Calculated properties

## trigonal MgTe in P-3m1, #164
HSE06 hybrid DFT results
calculated minimum vertical gap between the valence and conduction bands: 2.70 eV
measured: MgTe (F-43m): band gap 3.67 eV (2 K)

## monoclinic BHfMg₅Nb₅O₂₁ in Cc, #9
r2SCANh results
calculated minimum vertical gap between the valence and conduction bands: 4.13 eV
ρ_calc: 4.33 g/cm³
ΔE vs. competing phases: 120 meV/atom

## orthorhombic InN₃SnZn in Pnnm, #58
HSE06 hybrid DFT results
calculated minimum vertical gap between the valence and conduction bands: 0.96 eV

## RaAg2GeSe4 in I-42m
HSE06 hybrid DFT results
calculated minimum vertical gap between the valence and conduction bands: 1.60 eV

## monoclinic LiS₂Sm in C2/m, #12
r2SCAN+rVV10 results
remark: 4f levels left out
calculated minimum vertical gap between the valence and conduction bands: 2.12 eV

## tetragonal P₂SnZn in P-4m2, #115
HSE06 hybrid DFT results
calculated minimum vertical gap between the valence and conduction bands: 1.35 eV
measured: P2SnZn (I-42d): band gap 1.45 eV (298 K)

## orthorhombic Ga₃O₅Rb in Pmma, #51
HSE06 hybrid DFT results
calculated minimum vertical gap between the valence and conduction bands: 3.98 eV
calculated band gap with SOC: 3.98 eV

## Rb3Ga10Sb7 in I41md
HSE06 hybrid DFT results
calculated minimum vertical gap between the valence and conduction bands: 0.89 eV
calculated band gap with SOC: 0.82 eV

## delafossite CuO₂Rh in R-3m, #166
HSE06 hybrid DFT results
calculated minimum vertical gap between the valence and conduction bands: 3.01 eV
calculated band gap with SOC: 2.27 eV
measured: band gap 1.9 eV (3-layer polytype, powder, absorption edge in diffuse reflectance)

## rhombohedral CrCl3 in R-3
r2SCAN+U+rVV10 results
calculated minimum vertical gap between the valence and conduction bands: 2.69 eV
measured: optical gap 1.76 eV (single crystal, low-temperature absorbance)

## monoclinic In₃SbSe₃ in Pm, #6
HSE06 hybrid DFT results
calculated minimum vertical gap between the valence and conduction bands: 0.95 eV

## PbWO4 in P21/m
HSE06 hybrid DFT results
calculated minimum vertical gap between the valence and conduction bands: 5.12 eV
calculated band gap with SOC: 4.65 eV
ρ_calc: 5.80 g/cm³
ΔE vs. competing phases: 30 meV/atom
measured: PbWO4 (I41/a): band gap 4.7 eV (thermoluminescence and photocurrent), optical gap 4.2 eV (room-temperature reflectance maximum), density 8.2 g/cm³ (single crystal)